With PBEsol, we obtain for MnCuFe2Pt2Ni6 (I4mm) a theoretical density of 11.52 g/cc, a mean NN distance of 2.491 Å, a lattice parameter a of 3.670 Å, a lattice constant c of 20.82 Å, an average distance between Mn and its 12 nearest neighbours of 2.525 Å and an average distance between Cu and its 12 nearest neighbours of 2.525 Å. With PBEsol, we obtain for Sr$_{2}$AlSbO$_{6}$ (#87) a theoretical density of 5.957 g/cc, a mean NN distance of 2.061 Å, a lattice parameter a of 5.473 Å, a lattice constant c of 7.817 Å and an average distance from the Sb site to its 6 nearest neighbors of 1.981 Å. Calculations on Sr$_{3}$AlO (#221) with r²SCAN yield a theoretical density of 3.680 g/cc, a mean NN distance of 2.798 Å, a lattice parameter a of 5.168 Å and an average distance from the Al site to its 12 nearest neighbors of 3.654 Å. With HSE06, we obtain for Cu$_{4}$Hg$_{2}$SiGeS$_{8}$ (#6) a theoretical density of 5.287 g/cc, a mean NN distance of 2.266 Å, a lattice parameter a of 6.315 Å, a b lattice parameter of 7.681 Å, a lattice constant c of 6.557 Å and a β (conventional cell) of 90.06 degrees. With r²SCAN, we obtain for CdMg$_{2}$STe$_{2}$ (#21) a theoretical density of 4.585 g/cc, a mean NN distance of 2.698 Å, a lattice parameter a of 4.437 Å, a b lattice parameter of 7.207 Å, a lattice constant c of 10.15 Å and an average distance from the Mg site to its 4 nearest neighbors of 2.696 Å. With r²SCAN, we obtain for Ba$_{3}$Ca (#123) a theoretical density of 3.149 g/cc, a mean NN distance of 4.224 Å, a lattice parameter a of 5.021 Å, a lattice constant c of 9.456 Å and an average distance from the Ca site to its 8 nearest neighbors of 4.182 Å. Calculations on L12 Ni3Sn (Pm-3m) (-1.5% biaxial strain in the (001) plane) with r²SCAN yield a theoretical density of 9.901 g/cc, a mean NN distance of 2.569 Å, a minimum first-shell distance around Ni of 2.569 Å, a d$_{max}$ from Ni to its first coordination shell of 2.609 Å and a relative change in the (001) interplanar spacing of 1.568 %. Calculations on InGaAs$_{2}$O$_{8}$ (#5) with r²SCAN yield a theoretical density of 4.178 g/cc, a mean NN distance of 1.729 Å, a lattice constant c of 7.512 Å, a β (conventional cell) of 90.52 degrees, an average distance between Ga and its 4 nearest neighbours of 1.833 Å and an average distance between In and its 4 nearest neighbours of 2.054 Å. Calculations on SrMgZnN2 (I4mm) with HSE06 yield a theoretical density of 4.197 g/cc, a mean NN distance of 2.004 Å, a lattice parameter a of 3.621 Å, a lattice constant c of 12.39 Å and an average distance from the Mg site to its 5 nearest neighbors of 2.501 Å. Calculations on Gd$_{3}$RbTl$_{2}$S$_{6}$ (#12) with PBEsol yield a theoretical density of 6.164 g/cc, a mean NN distance of 2.858 Å, a lattice parameter a of 6.971 Å, a b lattice parameter of 12.07 Å, a lattice constant c of 7.772 Å and a β (conventional cell) of 107.4 degrees. Calculations on ScRuRhGa (#216) with r²SCAN yield a theoretical density of 8.939 g/cc, a mean NN distance of 2.679 Å, a lattice parameter a of 6.186 Å and an average distance from the Sc site to its 8 nearest neighbors of 2.679 Å. With r²SCAN, we obtain for scheelite-type BaMoO4 (I41/a) a theoretical density of 4.908 g/cc, a mean NN distance of 1.935 Å, a lattice parameter a of 5.616 Å, a lattice constant c of 12.76 Å and an average distance from the Ba site to its 8 nearest neighbors of 2.769 Å. Experiment gives it a density of 4.975 g/cm³ (298 K) and a = 5.585, c = 12.829 Å (powder XRD). With r²SCAN, we obtain for ScPo (#194) a theoretical density of 7.448 g/cc, a mean NN distance of 3.050 Å, a lattice parameter a of 4.386 Å, a lattice constant c of 6.796 Å and an average distance from the Po site to its 6 nearest neighbors of 3.050 Å. Measurements on ScPo (P63/mmc) find a = 4.206, c = 6.92 Å (diffraction). With r²SCAN, we obtain for CsK$_{2}$I$_{3}$ (#164) a theoretical density of 3.341 g/cc, a mean NN distance of 3.619 Å, a lattice parameter a of 5.155 Å, a lattice constant c of 12.78 Å and an average distance from the Cs site to its 6 nearest neighbors of 3.841 Å. With PBEsol, we obtain for Ba$_{2}$SbZnN (#123) a theoretical density of 5.753 g/cc, a mean NN distance of 2.718 Å, a lattice parameter a of 5.523 Å, a lattice constant c of 4.503 Å and an average distance from the Sb site to its 2 nearest neighbors of 2.251 Å. With r²SCAN, we obtain for MoW$_{2}$Ru$_{3}$Ni$_{6}$ (#12) a theoretical density of 12.42 g/cc, a mean NN distance of 2.563 Å, a lattice parameter a of 9.141 Å, a b lattice parameter of 5.138 Å, a lattice constant c of 6.376 Å and a β (conventional cell) of 92.19 degrees. Calculations on KF$_{3}$ (#166) with HSE06 yield a theoretical density of 2.596 g/cc, a mean NN distance of 1.938 Å, a lattice parameter a of 4.933 Å, a lattice constant c of 8.751 Å and an average distance from the K site to its 14 nearest neighbors of 2.980 Å. With r²SCAN, we obtain for SrAuGaN (P4/nmm) a theoretical density of 8.043 g/cc, a mean NN distance of 2.194 Å, a lattice parameter a of 3.973 Å, a lattice constant c of 9.632 Å and an average distance from the Au site to its 8 nearest neighbors of 2.725 Å. Calculations on Ir$_{2}$MnAl (#123) with r²SCAN yield a theoretical density of 14.07 g/cc, a mean NN distance of 2.601 Å, a lattice parameter a of 3.011 Å, a lattice constant c of 6.074 Å and an average distance from the Mn site to its 8 nearest neighbors of 2.643 Å. With PBEsol, we obtain for TiMoN$_{2}$ (#58) a theoretical density of 7.432 g/cc, a mean NN distance of 2.130 Å, a lattice parameter a of 4.880 Å, a b lattice parameter of 5.542 Å, a lattice constant c of 2.839 Å and an average distance from the Ti site to its 6 nearest neighbors of 2.138 Å. With r²SCAN, we obtain for LaHfSbO$_{6}$ (#149) a theoretical density of 6.843 g/cc, a mean NN distance of 2.056 Å, a lattice parameter a of 5.394 Å, a lattice constant c of 5.153 Å and an average distance from the Hf site to its 6 nearest neighbors of 2.086 Å. Calculations on Sn$_{2}$Zn$_{2}$SSe$_{3}$ (#160) with r²SCAN yield a theoretical density of 4.610 g/cc, a mean NN distance of 2.541 Å, a lattice parameter a of 3.935 Å, a lattice constant c of 51.33 Å and an average distance from the Sn site to its 4 nearest neighbors of 2.994 Å. With PBEsol, we obtain for Pb$_{4}$Se$_{3}$S (#221) a theoretical density of 8.189 g/cc, a mean NN distance of 3.030 Å, a lattice parameter a of 6.060 Å, an average distance between Se and its 6 nearest neighbours of 3.030 Å and an average distance between S and its 6 nearest neighbours of 3.030 Å. Calculations on CdAl2Se4 (I-42m) with r²SCAN yield a theoretical density of 4.433 g/cc, a mean NN distance of 2.448 Å, a lattice parameter a of 5.491 Å, a lattice constant c of 11.98 Å and an average distance from the Cd site to its 4 nearest neighbors of 2.642 Å. As measured, CdAl2Se4 (tetragonal, chalcopyrite type, I-4) has a density of 4.54 g/cm³ (calculated from X-ray cell).